Simulation summary

MgLaYO4 in I4mm; DFT (PBEsol); volume: 13 Å³ per atom
ordered ZnSe0.5Te0.5 in P3m1, -1.5% (11-20) biaxial strain; PBE+D3 (remark: without LO-TO splitting); highest zone-center phonon frequency: 223 cm⁻¹
lead zirconium titanium oxide (Pb2ZrTiO6) in Cm; DFT (PBE); lowest optical phonon at the zone centre (negative if imaginary): 29.87 cm⁻¹; mean electronic relative permittivity: 6.261; long-wavelength refractive index (mean over directions): 2.502 [experimental value: PbZr0.5Ti0.5O3 (alloy, P4mm): refractive index 2.54 (film, ellipsometry at 633 nm); PbZr0.5Ti0.5O3 (perovskite, P4mm): electronic permittivity 5.64 (film, spectroscopic ellipsometry)]
tantalum niobium molybdenum phosphide (TaNbMo2P4) in Imm2, +0.8% (100) biaxial strain; DFT (PBE); volume: 15 Å³ per atom
calcium strontium tin oxide (CaSrSn2O6) in Amm2; DFT (PBEsol) (remark: without LO-TO splitting); highest zone-center phonon frequency: 767 cm⁻¹
ZrSiC2 in R3m, uniaxially strained by +1.6% along [0001]; DFT (PBE); theoretical smallest direct gap: 0.982 eV
magnesium zinc oxide (Mg2ZnO3) in I4/mmm; optB88-vdW; mean electron effective mass: 0.29 electron masses
HInO2 in Pnnm, using the HGaO2 cell parameters; optB86b-vdW; theoretical band gap: 3.6 eV [experimental value: HInO2 (Pmn21): optical gap 3.7 eV (at an unstated temperature, by diffuse reflectance, on a powder)]
M'-YTaO4 in P2/c, +2% biaxial strain in the (100) plane; PET-MAD-S 1.6 (machine-learned potential); volume: 13 Å³ per atom [experimental value: unstrained YTaO4 (P2/c): volume 12.22 Å³/atom (diffraction)]
TaWS2Se2 in P3m1; DFT (LDA); formation energy: -0.9 eV per atom
intermetallic Fe2Co3Pt3 in P-4m2; DFT (PBEsol); net magnetic moment: 1.5 μB per atom
CsCl-type NiAl; DFT (PBE) (remark: without LO-TO splitting); highest zone-center phonon frequency: 290 cm⁻¹
Sc2In3AlN6 in Fmmm, +1.5% shear strain between [010] and [001]; DFT (PBE) (remark: doubtful: the k-points may have missed a band edge, or a crossing of bands); theoretical band gap: 0.7 eV
In2Ge2O7 in Fd-3m, +3.6% (001) biaxial strain; DFT (PBEsol); volume: 11 Å³ per atom [experimental value: unstrained In2Ge2O7 (C2/m): volume 12.73 Å³/atom (300 K, diffraction)]
ordered HgS0.6Se0.4 in R3m; PET-MAD-S 1.6+D3(BJ) (machine-learned potential); lowest optical phonon at the zone centre (negative if imaginary): 16.06 cm⁻¹
thorium osmium boride (ThOs2B2) in Fddd, +1.5% biaxial strain parallel to (010), zero out-of-plane strain; DFT (PBEsol); density of states within about 0.2 eV of the Fermi level: 0.310 states/eV per atom; energy relative to the unstrained cell: 10.34 meV/atom; mean in-plane stress, positive in tension: 7.161 GPa
wurtzite AlN in P63mc; DFT (PBE) (remark: doubtful: it includes the strain energy of another functional's geometry); formation energy: -1.4 eV per atom [experimental value: formation enthalpy -1.65 eV/atom (wurtzite, 300 K)]
NbS2, sheet; DFT (PBE); mean distance to the nearest neighbour: 2.484 Å; height between the outermost atoms: 3.079 Å; lattice constant a: 3.376 Å; mean distance from the Nb site to its 6 nearest neighbours: 2.484 Å
zirconium tungsten carbide (ZrWC2) in P-6m2; LAK; density of states within about 0.2 eV of the Fermi level: 0.554 states/eV per atom; mean Fermi velocity: 3.091 10⁵ m/s
intermetallic CoAg2 in P-3m1; DFT (PBE) (remark: not the ground state); theoretical band gap: 0.0 eV
tantalum tin selenide (Ta3SnSe6) in P63/mcm; MACE-MPA-0 (machine-learned potential); elastic constant C44: 23.90 GPa; Poisson's ratio (Hill average): 0.270; longitudinal speed of sound in a polycrystal: 3.590 km/s; transverse speed of sound in a polycrystal: 2.015 km/s; elastic Debye temperature: 230.7 K
A15 Ta3Ge; DFT (r2SCAN); density of states within about 0.2 eV of the Fermi level: 1.047 states/eV per atom
barium bismuth niobium oxide (Ba2BiNbO6) in P4/mmm; DFT (PBE); volume: 17 Å³ per atom
GaBNP in P3m1, pressure: 10 GPa; MACE-MPA-0 (machine-learned potential) (remark: without LO-TO splitting); highest zone-center phonon frequency: 624 cm⁻¹
CdZnSSe in P3m1, uniaxially strained by -2.4% along [0001]; DFT (LDA); energy relative to the unstrained cell: 3.895 meV/atom; uniaxial stress, positive in tension: -2.174 GPa
Hg2Mg2S3Se in P3m1; PET-OMAD-S (machine-learned potential); bulk modulus: 54 GPa
Ruddlesden-Popper Sr2SnO4 in I4/mmm; DFT (PBEsol); volume: 15 Å³ per atom
intermetallic SrPdCdGa2 in P4/nmm; rev-vdW-DF2 (remark: doubtful: it includes the strain energy of another functional's geometry); formation energy: -0.6 eV per atom
ordered RuGe0.25Si0.75 in R3; PET-OMat-S (machine-learned potential); elastic constant C44: 74.20 GPa
intermetallic RuNiAl2 in P4/mmm; DFT (PBEsol); density of states within about 0.2 eV of the Fermi level: 0.346 states/eV per atom; mean Fermi velocity: 5.357 10⁵ m/s
ordered Ge1.5Si1.5N4 in R-3m; HSE06@PBE; theoretical smallest direct gap: 2.809 eV
Ni in Fm-3m; DFT (PBEsol); density of states within about 0.2 eV of the Fermi level: 1.659 states/eV per atom; mean Fermi velocity: 2.849 10⁵ m/s; spin polarisation near the Fermi level: -79.51 %; shear modulus (Hill average): 107.8 GPa; Young's modulus (Hill average): 279.4 GPa; elastic constant C11: 317.6 GPa [experimental value: shear modulus 76 GPa (fcc), Young's modulus 215 GPa (99% Ni), C11 247 GPa (fcc)]